Sn2OF5 (C2/m): theory against experiment

Volume
- calculated, DFT-PBEsol: 14 Å³/atom
- calculated, DFT (LDA): 13.65 Å³/atom
- calculated, DFT-r2SCAN: 14.31 Å³/atom
- calculated, DFT-PBE: 15.12 Å³/atom
- calculated, r²SCAN+rVV10: 14.02 Å³/atom
- calculated, SevenNet-0 (machine-learned potential): 15.01 Å³/atom
- calculated, DFT-HSE06: 14.64 Å³/atom
- calculated, SevenNet-l3i5 (machine-learned potential): 15.07 Å³/atom
- measured: 14.19 Å³/atom (293 K, diffraction)